Crystal  Symmetry  System  observed  Method  Remark  Result
YSnSbS₄  -  nanosheet  -  WC  doubtful  electron affinity χ 4.76 eV
ZrSe₃  -  nanosheet  -  DFT (LDA)  doubtful: the gap is so narrow that the bands may be crossed or inverted  computed bandgap energy 0.13 eV
HfSSe  -  nanosheet  -  DFT (LDA)  -  directionally averaged hole effective mass (harmonic mean) 0.180 mₑ
Na₂MnCl₄  Pbam  spins alternating (010) planes  -  RPBE  -  computed direct gap Eg,dir 2.638 eV
ordered Ba₀.₂₅Ca₀.₇₅O  C2/m  -1.5% biaxial strain in the (010) plane  -  DFT-PBEsol  -  computed direct gap Eg,dir 2.951 eV
ordered Ti₀.₅Zr₀.₅O₂  R3̄m  at 5 GPa  Ti0.5Zr0.5O2 (orthorhombic, Pbcn) at ambient pressure: density = 5.06 g/cm³  DFT (r2SCAN)  -  lattice constant a 3.510 angstrom; unit-cell parameter c 33.57 angstrom; mass per unit volume 5.649 g/cm³; avg. NN distance rNN 2.069 angstrom; distance from oxygen to the closest atom in its first coordination shell 1.959 angstrom; maximum distance from O to its first-shell neighbors 2.534 angstrom
cubic Ag₂O  -  +1.6% uniaxial strain along [110]  -  DFT-PBE  -  E(ε) − E(0) 0.031 meV/atom; uniaxial tensile stress (negative in compression) 0.055 GPa
Ba2ZrTiO6  Fm-3m  -  Ba2ZrTiO6 (alloy, Pm-3m): band gap = 3.3 eV (diffuse reflectance)  HSEsol  -  computed bandgap energy 3.71 eV
CoTiCu₂  Pmmm  on the lattice of CoNiCu2  -  DFT (LDA)  -  density of states N(E) averaged over approximately EF ± 0.2 eV 0.699 states/eV per atom; average band velocity magnitude at EF 2.987 10⁵ m/s; maximum local spin moment 0.000 μ_B
β-SrSi₂  I4₁/amd  -1.2% uniaxial strain along [001]  unstrained SrSi2 (I41/amd): volume = 22.63 Å³/atom (diffraction)  CHGNet 0.3.0 (machine-learned potential)  -  volume 23.3 Å³ per atom
ordered ScGa₀.₅Al₀.₅O₃  Cm  -2% uniaxial strain along [010]  -  DFT-PBEsol  -  E(ε) − E(0) 4.025 meV/atom; uniaxial tensile stress (negative in compression) -5.992 GPa
MnCo4Ni3  P-4m2  -0.8% biaxial strain in the (100) plane  -  DFT-PBEsol  -  computed bandgap energy 0.00 eV
RbLaF₄  R3̄m  +1.6% biaxial strain in the (0001) plane  -  DFT (LDA)  doubtful  directionally averaged hole effective mass (harmonic mean) 4.121 mₑ
SiC  P-6m2  -  SiC (cubic, F-43m): smallest direct gap = 6.0 eV (300 K)  HSE06@PBE  -  computed direct gap Eg,dir 3.757 eV
CSi₃  P3m1  +1% biaxial strain in the (0001) plane  -  Tersoff (force field)  -  volume 14.6 Å³ per atom
TaWCo₆  P6̄m2  -1% uniaxial strain along [0001]  -  DFT (LDA)  -  density of states N(E) averaged over approximately EF ± 0.2 eV 0.937 states/eV per atom
Sc2InAl2N5  Immm  at 1.5 GPa  -  r²SCAN+rVV10  -  computed direct gap Eg,dir 2.042 eV
CuPt-ordered Ga2PAs  R3m  -  -  GFN1-xTB (tight binding)  -  volume 23.2 Å³ per atom
PdNiSi4  R-3m  -  -  MACE-MPA-0 (machine-learned potential)  doubtful: it relaxed to a cell whose proportions differ from the given one's by over 8%  bulk elastic modulus 147 GPa
Zr2NiAuIn  Cmmm  -  -  DFT (r2SCAN)  -  density of states N(E) averaged over approximately EF ± 0.2 eV 0.533 states/eV per atom
Ni2Cu5  C2/m  +2.4% biaxial strain in the (001) plane  -  CHGNet 0.3.0 (machine-learned potential)  -  E(ε) − E(0) 4.897 meV/atom; average of the two in-plane principal stresses (tension taken as positive) 2.652 GPa
ScTiO₃  R3̄c  -  -  SevenNet-l3i5 (machine-learned potential)  without LO-TO splitting  maximum zone-center phonon frequency (no LO-TO splitting) 524 cm^-1
Li2Sr6SbAsO12  R-3  -0.8% biaxial strain in the (11-20) plane  -  PET-OMat-S (machine-learned potential)  -  E(ε) − E(0) 0.989 meV/atom; average of the two in-plane principal stresses (tension taken as positive) -1.458 GPa
Fe₂Si₃  P4̄c2  +1.5% biaxial strain in the (001) plane  -  DFT-PBEsol  -  lattice constant a 5.354 angstrom; unit-cell parameter c 8.288 angstrom; mass per unit volume 5.478 g/cm³; avg. NN distance rNN 2.214 angstrom; distance from silicon to the closest atom in its first coordination shell 2.198 angstrom; maximum distance from Si to its first-shell neighbors 2.459 angstrom